DFT results

Task: estimate the PET-OMAD-S (machine-learned potential) result for tetragonal BiLaCa [I4/mmm] (1 + 1 superlattice).
Answer: V/N 32.8 Å3/atom

Q: What does SevenNet-0 (machine-learned potential) give for BaSrHf2O6 [Fm-3m]?
A: The V/N is 14.5 Å3/atom.

Task: estimate the AM05 result for zincblende gallium antimonide [F-43m] (remark: doubtful).
Answer: G_H 30.37 GPa, E_VRH 75.71 GPa, elastic stiffness constant C11 78.62 GPa, elastic stiffness constant C12 35.37 GPa, elastic stiffness constant C44 38.12 GPa and Hill-averaged Poisson ratio 0.246
As measured, it has a shear modulus of 34.2 GPa (isotropic average of measured elastic constants), a Young's modulus of 85 GPa (polycrystal, 298 K), a C11 of 88.39 GPa (single crystal, 298 K), a C12 of 40.4 GPa (cubic, 298 K), a C44 of 43.16 GPa (298 K, ultrasonic wave velocities) and a Poisson's ratio of 0.3 (sphalerite).

Q: What does GGA-PBE give for Cd4TeSSe2 [Cm] (1 + 1 superlattice)?
A: The heat of formation is -0.42 eV/atom.

Task: estimate the SevenNet-l3i5 (machine-learned potential) result for chalcopyrite zinc germanium phosphide.
Answer: V/N 20.5 Å3/atom
As measured, ZnGeP2 (I-42d) has a volume of 20.05 Å³/atom (diffraction).

Task: estimate the GGA-PBE result for hexagonal SnCuCe [P6_3/mmc] (remark: doubtful: it includes the strain energy of another functional's geometry).
Answer: heat of formation -0.45 eV/atom

Task: estimate the r²SCAN result for HgZnSeS [P3m1].
Answer: heat of formation -0.55 eV/atom

Task: estimate the EAM (force field) result for rhombohedral NiPdCoFe [R3m].
Answer: K_0 154 GPa

Q: What does GGA-PBEsol give for tetragonal Ta4NiCo [P4/nmm] (2 + 2 superlattice)?
A: The heat of formation is 0.31 eV/atom.

Q: What does EAM (force field) give for trigonal PdNiCo [P3m1]?
A: The K_0 is 160 GPa.

Q: What does LDA give for a 2D sheet of niobium disulfide (two layers, parallel, S over a deeper S)?
A: The work function Φ is 5.65 eV.

Task: estimate the rev-vdW-DF2 result for a 2D sheet of molybdenum ditelluride (two layers, parallel, Te over Te).
Answer: CBM depth below vacuum 4.01 eV

Task: estimate the GGA-PBEsol result for orthorhombic TiVNbHfSi8 [Amm2] (2 + 2 superlattice).
Answer: density 5.742 g cm⁻³, average nearest-neighbor distance 2.489 Å, a-axis lattice constant 14.32 Å, lattice parameter b 3.536 Å, cell length c 13.58 Å and Nb–neighbour distance averaged over the 10 closest atoms 2.685 Å

Task: estimate the GGA-PBEsol result for hexagonal delafossite copper scandium oxide.
Answer: electron effective mass m* 0.99 m₀

Task: estimate the GGA-PBEsol result for tetragonal magnesium germanium arsenide [I-42d].
Answer: heat of formation -0.23 eV/atom

Task: estimate the LDA result for a sheet of Cr2Se2Te.
Answer: maximum spin magnetic moment on a single atom 2.833 Bohr magnetons

Task: estimate the vdW-DF-C09 result for Pt6SbAs [I4mm] (1 + 1 superlattice).
Answer: calculated band gap 0.00 eV

Task: estimate the GGA-PBEsol result for tetragonal GaSc2N3 [I4/mmm].
Answer: reciprocal of the direction-averaged inverse hole effective mass 0.338 m₀

Q: What does GGA-PBE give for rhombohedral B2NAs [R3m]?
A: The V/N is 9.9 Å3/atom.

Q: What does GLLB-SC give for hexagonal tungsten disulfide [P6_3/mmc]?
A: The electron effective mass m* is 0.52 m₀.

Q: What does rSCAN give for orthorhombic PtPdSi2 [Pmn2_1] (2 + 2 superlattice) (remark: doubtful: the average over energy may be far from the value at the Fermi level itself, and can even change the other way)?
A: The DOS within ~0.4 eV of E_F is 0.235 states/eV per atom.

Task: estimate the PBE+D3(BJ) result for a 2D sheet of Bi2SeTe2 (two layers, turned 180°, Te over Te).
Answer: IP 5.16 eV

Q: What does GGA-PBEsol give for tetragonal Cd2ZnMgO4 [P-4m2] (1 + 1 superlattice)?
A: The elastic stiffness constant C33 is 142.2 GPa, the elastic stiffness constant C44 is 40.98 GPa, the Hill-averaged Poisson ratio is 0.393, the aggregate compressional wave velocity V_P is 5.221 km/s, the polycrystalline transverse sound velocity is 2.190 km/s and the θ_D from elastic constants is 306.5 K.

Task: estimate the PBE+D3 result for a sheet of InGaTe2 (two layers, turned 180°, Te over Te) (remark: doubtful).
Answer: CBM depth below vacuum 4.11 eV

Task: estimate the r2SCAN+D3(BJ) result for a 2D sheet of bismuth telluride (two layers, parallel, Te over Te).
Answer: IP 5.30 eV

Q: What does PBE+D3(BJ) give for a 2D sheet of MoSTe (two layers, parallel, Te over Mo) (remark: doubtful)?
A: The work function Φ is 5.89 eV.

Task: estimate the GGA-PBEsol result for rhombohedral AlScBi2O6 [R3] (1 + 1 superlattice).
Answer: electron effective mass m* 0.56 m₀

Q: What does GGA-PBEsol give for tetragonal Al2PAs [P-4m2]?
A: The reciprocal of the direction-averaged inverse hole effective mass is 0.286 m₀.

Q: What does r²SCAN give for trigonal NbYBe2Ge2 [P-3m1]?
A: The heat of formation is -0.54 eV/atom.

Task: estimate the GGA-PBE result for hexagonal Ti6BSi2 [P-62m].
Answer: a-axis lattice constant 6.788 Å, cell length c 3.315 Å, density 4.446 g cm⁻³, average nearest-neighbor distance 2.503 Å and Ti–neighbour distance averaged over the 2 closest atoms 2.487 Å
In the lab, Ti6BSi2 (P-62m) shows a = 6.803, c = 3.337 Å (polycrystal, 295 K, X-ray diffraction).

Q: What does rVV10 give for a 2D sheet of TlLuPI (two layers, parallel, Tl over I) (remark: doubtful)?
A: The CBM depth below vacuum is 3.95 eV.

Task: estimate the GGA-PBE result for monoclinic NbTaY2O8 [P2] (1 + 1 superlattice).
Answer: electron effective mass m* 2.60 m₀